Simulation summary

WMoS4 (space group P-3m1), Cr substituting for W, 1 in 6
functional: GFN1-xTB (tight binding)
remark: doubtful: it relaxed to a cell whose proportions differ from the given one's by over 8%
computed largest energy gap near the Fermi level: 0.614 eV
computed electronic gap between occupied and empty levels: 0.614 eV
measured: undoped WMoS4 (alloy, P63/mmc): band gap 1.4 eV (photoluminescence at ambient conditions)

ZnTe (zinc telluride) (space group P63mc)
functional: PBEsol
computed largest energy gap near the Fermi level: 1.244 eV
computed electronic gap between occupied and empty levels: 1.244 eV
measured: ZnTe (cubic, F-43m): band gap 2.26 eV (300 K)

ordered InSe0.5S0.5 (space group R3m), Te atom occupying a S lattice site, 1 in 7
functional: HSE06@PBE
computed largest energy gap near the Fermi level: 1.068 eV
computed electronic gap between occupied and empty levels: 1.068 eV

ordered Ta1.5Nb0.5O5 (space group Cm), F atom occupying an O lattice site (site 7 of 8), 1 in 20
functional: rev-vdW-DF2
computed largest energy gap near the Fermi level: 2.050 eV
computed electronic gap between occupied and empty levels: 0.000 eV